DFT results

According to r²SCAN+D3(BJ), VMoS4 (space group Amm2, orthorhombic) has a density ρ of 4.355 g/cm³, an average nearest-neighbor distance of 2.353 angstrom, a unit-cell parameter a of 3.175 angstrom, a b of 12.03 angstrom, a cell parameter along the c axis of 5.495 angstrom and a mean V-site bond distance (CN = 6) of 2.345 angstrom.
According to PBEsol, Ga5N4P (space group Imm2) has a highest Gamma-point phonon wavenumber of the calculated cell of 648.0 cm^-1.
At the PBEsol level, W2Mo2Si7Ge (space group I4mm, tetragonal) (P = 3 GPa) shows a lowest optical phonon frequency at Γ (imaginary shown as negative) of 154.7 cm^-1.
At the MS2 level, Al2NP (space group Pmn2_1, orthorhombic) shows an effective mass of electrons of 0.28 m_e.
At the PBEsol level, Cs2Na2HgP2 (space group R-3m, rhombohedral) shows an effective mass of electrons of 0.31 m_e.
At the PBEsol level, BaIr2BAs (space group I4mm, tetragonal) shows an ab-plane ρ × λ of 32.87 10⁻¹⁶ Ω m², a product of resistivity and electron mean free path along the c direction of 27.40 10⁻¹⁶ Ω m², a polycrystalline Poisson's ratio ν (Hill average) of 0.245, an aggregate compressional wave velocity V_P of 4.158 km/s, a transverse wave speed c_T in a polycrystalline solid of 2.415 km/s and a Debye temperature from elastic constants of 300.1 K.
According to PBEsol, Hf2VIrO8 (space group Cmm2) has a lowest optical phonon frequency at Γ (imaginary shown as negative) of 72.54 cm^-1.
According to LDA, Cu2ZnSnS3Se (space group P1, triclinic) (+2% uniaxial strain parallel to [010]) (remark: doubtful: the gap is so narrow that the bands may be crossed or inverted) has a calculated smallest direct gap of 0.027 eV.
At the HISS level, Y4ZnGa3 (space group P4/mmm) shows a density of states within about 0.2 eV of the Fermi energy of 0.342 states/eV per atom.
According to PBEsol+D3(BJ), RbLi2Bi (space group R-3m, rhombohedral) (remark: without LO-TO splitting) has an ω_max(Γ) of 378 cm^-1.
At the r²SCAN+SOC level, YMn2Si2 (space group Fmmm, orthorhombic) shows a net magnetic moment μ of 0.90 μB per atom.
According to BEEF-vdW, Ag2WSe4 (space group I-42m) (remark: doubtful: it relaxed to a cell whose proportions differ from the given one's by over 8%) has a harmonic mean of the directional hole effective masses of 0.799 m_e, a Voigt–Reuss–Hill shear modulus of 7.43 GPa, a VRH Young's modulus of 18.26 GPa, a C11 of 45.75 GPa and a C12 of 7.20 GPa.
At the GFN1-xTB (tight binding) level, Ge3C (space group C2/m) shows a volume per atom of 18.1 Å³/atom.
At the r²SCAN level, LaPbSbO6 (space group P312, trigonal) shows a volume per atom of 14.9 Å³/atom.
According to HSE12, Zn2RuGa3 (space group R-3m) has a density of states within about 0.2 eV of the Fermi energy of 0.191 states/eV per atom.
At the HSE06 level, LiFeF4 (space group Cmmm, orthorhombic) (-0.8% uniaxial strain parallel to [100]) shows a volume per atom of 11.0 Å³/atom.
According to r²SCAN, TiAgF6 (space group P-1) (+1% biaxial strain in the (001) plane) has a lowest optical phonon frequency at Γ (imaginary shown as negative) of 88.60 cm^-1.
According to PBEsol, Cd2Mg2S3Se (space group Pmm2, orthorhombic) has a lowest optical phonon frequency at Γ (imaginary shown as negative) of 43.55 cm^-1, an average high-frequency dielectric constant of 5.299 and a directionally averaged long-wavelength refractive index of 2.302.
At the rVV10 level, 2H-NbS2 (space group P6_3/mmc, hexagonal) (ε_biax = +1.2% in the (0001) plane) (remark: without LO-TO splitting) shows an ω_max(Γ) of 373 cm^-1. Measurements on unstrained NbS2 (3-layer polytype, R3m) find a highest zone-centre phonon of 450 cm⁻¹ (Raman spectroscopy).
At the r²SCAN level, Mg2PbSiAs4 (space group I-4, tetragonal) (remark: doubtful) shows a static relative permittivity of 14.6.
At the SOGGA level, PbVO2H (space group P4/mmm, tetragonal) (remark: not the ground state; doubtful) shows a B_0 of 127 GPa.
At the HSE06 level, LiTlHfF6 (space group P312, trigonal) shows a volume per atom of 17.7 Å³/atom.
At the PET-OMat-S (machine-learned potential) level, ilmenite NiTiO3 (space group R-3, rhombohedral) (uniaxial [1-100] strain of +4.5%, laterally clamped) (remark: not the ground state) shows a strain energy per atom of 19.13 meV/atom and a uniaxial stress (tension positive) of 12.71 GPa.
According to SCAN, WPdNi2Ge2 (space group P4mm, tetragonal) has a density of states within about 0.2 eV of the Fermi energy of 0.734 states/eV per atom.
According to r²SCAN, YLaAl2O6 (space group R-3, rhombohedral) has a lowest optical phonon frequency at Γ (imaginary shown as negative) of 116.6 cm^-1, an average high-frequency dielectric constant of 3.355, a directionally averaged long-wavelength refractive index of 1.832 and a signed birefringence (n_ε − n_ω) of 0.055.
According to PBEsol, Sc2In2AlN5 (space group R3m, rhombohedral) (remark: without LO-TO splitting) has an ω_max(Γ) of 656 cm^-1.
At the r²SCAN level, CaMg2Pd3 (space group P4/mmm) (on the lattice of CaMg2Ag3) shows a lowest optical phonon frequency at Γ (imaginary shown as negative) of 56.85 cm^-1.
At the r²SCAN level, YCu4Ag (space group F-43m) shows a density ρ of 8.411 g/cm³, an average nearest-neighbor distance of 2.635 angstrom, a unit-cell parameter a of 7.088 angstrom and a mean Cu-site bond distance (CN = 6) of 2.506 angstrom.
At the MACE-MPA-0 (machine-learned potential) level, Hf2NbRh6Zn3 (space group Immm, orthorhombic) (-0.75% uniaxial strain parallel to [010]) shows a lowest optical phonon frequency at Γ (imaginary shown as negative) of 60.60 cm^-1.
At the vdW-DF3-opt1 level, In2PdClBr3 (space group Amm2, orthorhombic) shows a formation energy from the elements of -0.74 eV per atom.
According to HSE06, CoAuBi3 (space group P2_1/m, monoclinic) (ε_biax = +2% in the (001) plane) has a volume per atom of 24.8 Å³/atom.
According to vdW-DF-cx, BaCu2B2 (space group I4/mmm, tetragonal) has a volume per atom of 15.8 Å³/atom.